Simulation summary

r2SCAN+U predicts that tetragonal VOF in #92 has a density of 4.33 g cm⁻³ and an E_compound − E_competing phases of 6 meV per atom. As measured, VOF (rutile, P42/mnm) has a density of 4.41 g/cm³ (X-ray density, X-ray cell).

DFT (r2SCAN) predicts that cubic CoO in #225 has a computed E_gap of 0.86 eV.

r2SCAN+rVV10 gives monoclinic Hf2Se5 in #11 a density of 7.30 g cm⁻³, an E_compound − E_competing phases of 2 meV per atom and a cohesive energy of 5.17 eV atom⁻¹.

DFT (r2SCAN) predicts that rhombohedral Ga2Ge7 in #166 has a formation energy per atom of 0.02 eV atom⁻¹.

DFT (r2SCAN) predicts that the monoclinic BaSi(PO4)2(112) surface in #12 has a γ_surf of 0.84 J/m2.

r2SCAN+U predicts that FePO4 in P-1 has a maximum local magnetic moment of 3.91 Bohr magnetons, a magnetization of 0.00 T and an energy gain of the FM state over the most stable alternative spin configuration of -23 meV per magnetic atom. Experimentally, FePO4 (Pnma) has an ordered moment of 4.15 μB (for Fe, at 2 K, by neutron diffraction, on a powder).

r2SCAN+U gives orthorhombic Fe2W2O9 in #36 an incompressibility of 26 GPa.

DFT (r2SCAN) gives orthorhombic Ba3P2F4 in #20 a formation energy per atom of -3.09 eV atom⁻¹.